compound	symmetry	system	method	computed E<sub>gap</sub> [eV]	observed
C40 CrSi<sub>2</sub>	#180	-	HSE	1.40	band gap 0.35 eV (C40, thermal gap, resistivity and Hall effect)
wurtzite CdO	-	-	B3LYP	1.44	CdO (Fm-3m): optical gap 2.5 eV
Zn<sub>2</sub>GeO<sub>4</sub>	#121	-	HSE	3.99	Zn2GeO4 (R-3): band gap 4.4 eV (powder, diffuse reflectance)
Ba<sub>2</sub>PCl	#166	-	AM05	1.22	-
ZnAg<sub>5</sub>	#187	-	DFT-LDA	0.00	-
BiInTe<sub>2</sub>	#160	-	rSCAN	0.40	-
Ca<sub>4</sub>N<sub>2</sub>ClI	#187	ε = -3% along [11-20], all other strain components zero	GLLB-SC	4.14	-
CaSe<sub>3</sub>	#63	-	TM	0.00	-